DFT results

With r2SCAN meta-GGA, we obtain for Na1 Rb1 S2 Zn1 in C2/c a volume per atom of 25.4 Å3/atom. With PET-OMat-S+D3(BJ) (machine-learned potential), we obtain for CdI2-type SiS2 in P-3m1 (-1% uniaxial strain along [11-20]) a volume per atom of 17.9 Å3/atom. In the lab, unstrained SiS2 (I-42d) shows a volume of 21.34 Å³/atom (diffraction). With DFT (PBEsol), we obtain for Rh3Cu6In2Sn in C2/m a volume per atom of 14.0 Å3/atom. With HSEsol, we obtain for Ga1 La4 Mg3 in R-3m a volume per atom of 29.1 Å3/atom. With r2SCAN meta-GGA, we obtain for Ag1 Na1 O2 in C2/m a volume per atom of 12.9 Å3/atom. Calculations on phenacite-type germanium nitride with PET-OMat-S (machine-learned potential) yield a volume per atom of 12.7 Å3/atom. Calculations on N1 Ta1 Zr1 in P4/nmm with HSEsol yield a volume per atom of 14.1 Å3/atom. With DFT (PBEsol), we obtain for Hf3 Mg3 Ni1 Pd5 in Cmm2 (pressurized to 4 GPa) a volume per atom of 16.2 Å3/atom. With r2SCAN meta-GGA, we obtain for Ag1 Al4 Mg1 in C2/m ((001) biaxial strain, ε = +2.4%) a volume per atom of 17.4 Å3/atom. Calculations on Cd1 Cs2 Se2 in Ibam with SCAN+rVV10 yield a volume per atom of 37.9 Å3/atom. Calculations on Al1 As4 In3 in P3m1 ((0001) biaxial strain, ε = +0.75%) with r²SCAN+D3(BJ)-ATM yield a volume per atom of 27.0 Å3/atom. With HSE06 hybrid DFT, we obtain for CsK3Cl4 in Cmmm (+1.5% biaxial strain in the (010) plane) a volume per atom of 35.8 Å3/atom. Calculations on CsAu (cesium auride) in Fm-3m with DFT (PBEsol) yield a volume per atom of 45.2 Å3/atom. As measured, CsAu (Pm-3m) has a volume of 38.71 Å³/atom (diffraction). With r2SCAN meta-GGA, we obtain for Rb2HOBr in P21/m (-1% uniaxial strain along [001]) a volume per atom of 26.3 Å3/atom. With DFT-LDA, we obtain for C5 Mo2 Si2 Ti1 in R3m a volume per atom of 11.6 Å3/atom. Calculations on Al3GaO6 in Pc with DFT (PBEsol) yield a volume per atom of 8.6 Å3/atom. With rMS-RPBEl, we obtain for In2Al3As5 in I-4m2 (at 2 GPa) a volume per atom of 24.8 Å3/atom. Calculations on In1 S2 Ta1 in P-6m2 (-1.2% axial strain in the [0001] direction) with TPSS yield a volume per atom of 20.8 Å3/atom. Calculations on Au3Al in R-3m with MACE-MPA-0 (machine-learned potential) yield a volume per atom of 17.8 Å3/atom. With EAM (force field), we obtain for Au4 Cu3 in I4/mmm (remark: doubtful: it relaxed to a cell whose proportions differ from the given one's by over 8%) a volume per atom of 14.9 Å3/atom. Calculations on Y2GaAl in Fm-3m with DFT-LDA yield a volume per atom of 21.6 Å3/atom. With HSE06 hybrid DFT, we obtain for LiNbO3-type NiPbO3 (remark: doubtful: the cells may be in different spin or electronic states, so their differences needn't come from the stated change) a volume per atom of 10.9 Å3/atom. Calculations on Cu4 In1 Sc1 in F-43m with DFT (PBEsol) yield a volume per atom of 14.2 Å3/atom. Calculations on CsCl-type iron monosilicide ((111) biaxial strain, ε = +2%) with N12-SX yield a volume per atom of 10.3 Å3/atom.